Q: What does HSE06+BSE give for scheelite-type CaWO4 (+3% biaxial strain in the (100) plane)?
A: The lowest direct exciton binding energy is 1.445 eV, the first bright exciton energy E_X is 4.448 eV and the refractive index n at 589 nm with electron-hole interaction is 2.038.
In experiments on unstrained CaWO4 (tetragonal, I41/a), the refractive index is 1.92 (anisotropic).

Q: What does GGA-PBEsol give for orthorhombic MnVCo3Ni3 in #38?
A: The mass density is 8.975 g/cm^3, the mean NN distance is 2.424 Å, the length of lattice vector a is 3.535 Å, the unit cell dimension b is 6.947 Å, the lattice constant c is 6.913 Å and the ⟨d⟩ from the V site to its 12 NNs is 2.464 Å.

Task: estimate the HSE06+D3 result for monoclinic C2H5F6N2Bi in #14.
Answer: CBM effective mass 2.14 mₑ

Q: What does PBEsol+DMFT give for cubic NbMnRuGa in #216 (-3% biaxial strain in the (001) plane)?
A: The largest local d moment surviving at long times in the paramagnet is 1.115 Bohr magnetons, the largest instantaneous d-shell moment m_inst is 2.189 Bohr magnetons and the quasiparticle mass enhancement 1/Z is 1.878.

Q: What does r²SCAN give for monoclinic K2AlGaS4 in #5?
A: The Debye temperature from elastic constants is 191.6 K.

Q: What does r²SCAN+D3(BJ)-ATM give for Ti2TaMoC3 in P1 (remark: doubtful: it includes the strain energy of another functional's geometry)?
A: The configurational energy relative to the ordered P-1 structure containing 80% unlike pairs is -5.902 meV/atom.

Task: estimate the GGA-PBEsol result for monoclinic Mn4Bi3 in #12 (remark: without LO-TO splitting).
Answer: top zone-centre optical mode 247 1/cm

Q: What does LDA give for orthorhombic RuPt4NiAl4 in #38?
A: The magnetic moment is 0.0 Bohr magnetons per atom.

Task: estimate the SCAN result for Sr4Sb2Se in I4/mmm.
Answer: mean atomic volume 39 Å³/atom

Task: estimate the PET-OMat-S (machine-learned potential) result for tetragonal Pd2Pt3Ni2 in #107.
Answer: mean atomic volume 14 Å³/atom

Q: What does rVV10 give for C6H8N10O10 in P-1?
A: The mean atomic volume is 10 Å³/atom.
Measurements on it find a volume of 10.11 Å³/atom (173 K, diffraction).

Q: What does GGA-PBEsol give for Au2NiSn in P4/mmm?
A: The mean atomic volume is 17 Å³/atom.

Task: estimate the MACE-MPA-0+D3(BJ) (machine-learned potential) result for tetragonal La2Ti2O5Se2 in #139 (remark: without LO-TO splitting).
Answer: top zone-centre optical mode 823 1/cm

Q: What does GGA-PBEsol give for tetragonal Na2MnSnSe4 in #82?
A: The mean atomic volume is 28 Å³/atom.

Task: estimate the HSE result for orthorhombic CsKMoOF5 in #44 (-2% biaxial strain in the (010) plane).
Answer: largest on-site spin moment 0.908 Bohr magnetons, energy relative to the unstrained structure 1.449 meV/atom and average of the two in-plane principal stresses (tension taken as positive) -0.318 GPa

Task: estimate the OFR2 result for monoclinic SnTa2Te5Se in #8.
Answer: DOS within ~0.2 eV of E_F 0.403 states/eV per atom

Q: What does r²SCAN give for orthorhombic Mg3TeSe2 in #71?
A: The direction-averaged hole mass m_h (harmonic mean) is 0.489 mₑ.

Task: estimate the r²SCAN result for tetragonal LaZnGa3 in #119 (+3.6% shear strain between [100] and [001]).
Answer: mean NN distance 2.662 Å, shortest La–X distance (X in the first shell) 3.266 Å and longest center-to-vertex distance in the La coordination polyhedron 3.548 Å

Task: estimate the PET-OMAD-S (machine-learned potential) result for cubic SrPtPb in #198 (+1.5% biaxial strain in the (001) plane).
Answer: mean atomic volume 30 Å³/atom

Task: estimate the r²SCAN result for monoclinic Sn3GeSi8 in #8.
Answer: shortest Sn–X distance (X in the first shell) 2.509 Å and longest center-to-vertex distance in the Sn coordination polyhedron 2.727 Å

Task: estimate the HSE result for tetragonal V6MoFe in #123 (remark: doubtful: it includes the strain energy of another functional's geometry).
Answer: E_f 0.0 eV atom⁻¹

Task: estimate the HSE result for rhombohedral Ti2RuCoSb2 in #160 (on the lattice of Ti2FeCoSb2).
Answer: calculated bandgap energy 0.0 eV

Q: What does GGA-PBEsol give for hexagonal V4AuAlB2 in #187 (on the lattice of V4AuAlC2)?
A: The C33 is 367.4 GPa, the C44 is 124.4 GPa, the VRH Poisson's ratio is 0.281, the speed of sound (longitudinal, polycrystalline) is 6.792 km/s, the transverse elastic wave velocity in the polycrystal is 3.748 km/s and the Debye temperature from elastic constants is 544.5 K.

Q: What does r²SCAN+D3(BJ) give for orthorhombic BiNS2F6 in #65 (remark: doubtful: two programs disagree under rev-vdW-DF2)?
A: The mean atomic volume is 17 Å³/atom.

Task: estimate the r²SCAN result for monoclinic Ga2Si2O7 in #12.
Answer: mean atomic volume 10 Å³/atom

Task: estimate the PET-MAD-S 1.6 (machine-learned potential) result for rhombohedral Li6MoO6 in #148.
Answer: lowest optical phonon frequency at Γ (imaginary shown as negative) 189.1 1/cm

Q: What does LDA give for orthorhombic Nb2SnVS8 in #25?
A: The DOS within ~0.4 eV of E_F is 0.588 states/eV per atom and the largest on-site spin moment is 0.682 Bohr magnetons.

Task: estimate the r²SCAN result for monoclinic Ag10Te4SeS in #5 (at 1.5 GPa).
Answer: mean atomic volume 25 Å³/atom

Q: What does HSE give for tetragonal Rb2BaIrO4 in #115?
A: The largest on-site spin moment is 1.738 Bohr magnetons.

Task: estimate the r²SCAN result for monoclinic Ru3Pt2Ag in #8 (-1% biaxial strain in the (001) plane).
Answer: longest center-to-vertex distance in the Pt coordination polyhedron 2.844 Å and lattice strain perpendicular to the (001) planes 0.757 %

Q: What does LDA give for tetragonal AgCdPS4 in #82?
A: The mean atomic volume is 22 Å³/atom.

Q: What does GGA-PBEsol give for K3MnO4 in I-42m?
A: The largest on-site spin moment is 1.592 Bohr magnetons.